DFT results

* Ta4MnFe3 in P4/mmm, tetragonal: r²SCAN enthalpy of formation -0.05 eV atom⁻¹
* ZrTi2Si6 in Cmcm, orthorhombic, compare: mixture: LDA against the same mixture energy above the competing phase assemblage in the local-density approximation 15 meV per atom
* tungstic oxide in R3c, rhombohedral: optB86b-vdW V/N 13.2 A^3/atom [lab value: WO3 (P21/c): volume = 13.24 Å³/atom (diffraction)]
* KMo2Br7 in Fmm2, orthorhombic, bands: r2scan, kelvin: 600: r2SCAN+DMFT on the frontier bands at 600 K single-axis instantaneous local moment (frontier-band DMFT) 1.99 μ_B
* Ta8W3Re5S2 in P4mm, tetragonal: r2SCAN+rVV10 enthalpy of formation -0.46 eV atom⁻¹
* SrCu2O3 in P4/mmm: r²SCAN theoretical density 5.62 g cm⁻³, decomposition energy (negative if stable) 215 meV per atom, E_coh per atom 4.34 eV atom⁻¹, D(E_F) 0.56 per eV per atom
* Ce2(CN2)N2 in C2/m, monoclinic, NSP calculation: r2SCAN+rVV10 theoretical density 5.86 g cm⁻³, E_coh per atom 6.29 eV atom⁻¹
* Lu2Po2S in R-3m: HSE06+D3 calculated E_gap 0.00 eV
* cubic lithium zinc antimonide: HSE calculated E_gap 1.41 eV
* PbGeTe3 in P-31m: r2SCAN+rVV10 V/N 32.7 A^3/atom
* CoWN2 in P63/mmc, hexagonal: r²SCAN enthalpy of formation -0.24 eV atom⁻¹
* CoF3 in C2/c, element: Co: PBEsol+U+V mean Hubbard parameter U from linear-response calculations 6.66 eV, mean extended Hubbard parameter V for metal–ligand pairs (linear response) 1.33 eV, d-state share of the valence band edge calculated with PBEsol+U+V 11 %
* KPF6 in I4/m: r2SCAN0 magnetization M 0.00 μ_B/atom
* Hf5Ni12 in I-4m2, tetragonal: r²SCAN calculated E_gap 0.00 eV
* Rb4Pb2Ti3O7 in P-1, triclinic: r²SCAN V/N 23.0 A^3/atom
* Ti2FeAs2 in P63/mmc, hexagonal: the learned potential PET-OMATPES, at its own relaxed structure and not DFT's MLIP-relaxed volume 15.17 A^3/atom, formation energy from a machine learning potential at its own optimized geometries -0.694 eV atom⁻¹, ML-potential decomposition energy (negative if stable, all structures relaxed with the same potential) 152 meV per atom